Calculated properties

Calculations on La2Cu2O5 (Pnma) with r2SCAN+U yield a calculated direct band gap of 1.17 eV. With DFT-HSE06, we obtain for Pb3MoO6 (P21/m) a calculated direct band gap of 3.60 eV, a calculated density of 7.17 g/cc and a formation energy with respect to competing phases of 12 meV/atom. Calculations on delafossite AgTaN2 (R-3m) with DFT-HSE06 yield a calculated direct band gap of 2.17 eV, a bandgap calculated with spin–orbit coupling (SOC) of 1.73 eV, a calculated density of 9.79 g/cc and a formation energy with respect to competing phases of 261 meV/atom. Calculations on ReNBr2 (Imm2, orthorhombic) with DFT-HSE06 yield a calculated direct band gap of 2.20 eV. Calculations on Sm2LuSi6N11 (P4bm) with DFT-r2SCAN (remark: 4f levels left out) yield a calculated direct band gap of 3.69 eV. Calculations on KCaH3 (Pnma, orthorhombic) with DFT-HSE06 yield a calculated direct band gap of 4.52 eV, a calculated density of 1.55 g/cc and a formation energy with respect to competing phases of 32 meV/atom. Calculations on Cs2NaSn3Sb3 (P3m1, trigonal) with DFT-HSE06 yield a calculated direct band gap of 0.64 eV. In the lab, MgO (Fm-3m) shows a band gap of 7.7 eV (direct, optical). In the lab, MgO (periclase, Fm-3m) shows a density of 3.57 g/cm³. Calculations on zinc-blende magnesium monoxide with DFT-HSE06 yield a calculated direct band gap of 5.27 eV and a calculated density of 2.82 g/cc. Calculations on NaCuO (I4/mmm, tetragonal) with r2SCAN+U yield a calculated direct band gap of 2.05 eV. As measured, PbS (Fm-3m) has a smallest direct gap of 0.41 eV (rocksalt, 300 K), a band gap of 0.41 eV (powder, diffuse reflectance) and a density of 7.5 g/cm³ (300 K). With HSEsol, we obtain for galena (lead monosulfide) a calculated direct band gap of 0.60 eV, a bandgap calculated with spin–orbit coupling (SOC) of 0.10 eV, a calculated density of 7.76 g/cc and a formation energy with respect to competing phases of -306 meV/atom. Calculations on GaBF4 (I-42m) with DFT-r2SCAN yield a calculated direct band gap of 5.42 eV. Experiment gives Al2O3 (sapphire, R-3c) a band gap of 9.0 eV. Calculations on aluminum(III) oxide (Al2O3) (C2/m, monoclinic) with DFT-HSE06 yield a calculated direct band gap of 5.81 eV.